Calculated properties

We ran LDA+U on a neutral Na monovacancy (V_Na) (site 2 of 2) in sodium peroxide (NaO) (P63/mmc) (32 atoms/cell) and found that its theoretical width of the largest electronic gap close to EF is 1.963 eV and its theoretical E_gap (HOMO-LUMO) is 0.000 eV.
We ran HSE on a neutral Ir monovacancy (V_Ir) (site 1 of 3) in Sr2Ir4InGe3 (P-4m2) (30 atoms/cell) and found that its N(E) within ~0.4 eV of EF is 0.365 states/eV per atom.
We ran PET-OMat-S+D3(BJ) (machine-learned potential) on Ge substituting for P (4-fold site) in Ca2AgZn2P3 (P63/mmc) (1 in 18) and found that its energy of substitution is 1.12 eV.
We ran r²SCAN on the (100) RhNi surface (I41/amd) (7.2 Å thick film) (remark: doubtful: a missing or small moment may come from starting with too little spin, or none) and found that its N(E) within ~0.2 eV of EF is 1.760 states/eV per atom.
We ran HSE on HfTiCu (I4mm) and found that its N(E) within ~0.2 eV of EF is 0.399 states/eV per atom and its Fermi velocity averaged over the Fermi surface is 4.091 10⁵ m/s.
We ran v2-sregTM on PdAu12In6 (R-3) and found that its N(E) within ~0.4 eV of EF is 0.291 states/eV per atom.
When the (10-10) Y3RuAl3Sn2 surface (P-62m) (18.6 Å thick film) is calculated with HSE03, the N(E) within ~0.2 eV of EF is 0.321 states/eV per atom.
When TiSe2 (P-3m1) is measured, the band gap is 0.07 eV. When titanium diselenide (TiSe2) (Pca21) is calculated with sX-LDA, the theoretical band gap Eg is 0.59 eV.
We ran HSE on the (110) surface of ScTaCo2Bi2 (Pmn21) (7.7 Å film) and found that its surface energy σ is 1.79 J/m^2.
When CsTiTe2 (C2/c) is calculated with PBE0, the bulk modulus B is 11 GPa.
When the (11-20) Hf2ZrN2 surface (R3m) (11.2 Å thick film) is calculated with r²SCAN, the surface energy σ is 2.38 J/m^2.
When a Sb substitutional on Te (Sb_Te) (site 2 of 4) in AuGa5Te8 (C2) (1 of 16 replaced) is calculated with r2SCAN+SOC (remark: doubtful: it includes the strain energy of another functional's geometry), the energy of substitution is 0.96 eV.
When Y3LuS4Te2 (C2) is calculated with PET-OMat-S (machine-learned potential), the volume is 29.9 Å3/atom.
When an As substitutional on Ge (As_Ge) in YCoRuGe2 (I-4m2) (with 25% arsenic) is calculated with GGA-PBEsol, the N(E) within ~0.4 eV of EF is 0.483 states/eV per atom.
When Ga substituting for Sn in Ni3Sn (P63/mmc) (1 in 6) is calculated with LDA, the N(E) within ~0.4 eV of EF is 0.905 states/eV per atom.
When the (10-10) surface of W3Mo3Al2 (R32) (6.0 Å film) is calculated with GGA-PBEsol, the theoretical band gap Eg is 0.00 eV.